Benchmark for C10H6Cd2O10 (C2/c)

Volume: calculated: r²SCAN+rVV10 9.94 Å³/atom | measured: 10.29 Å³/atom (293 K, diffraction)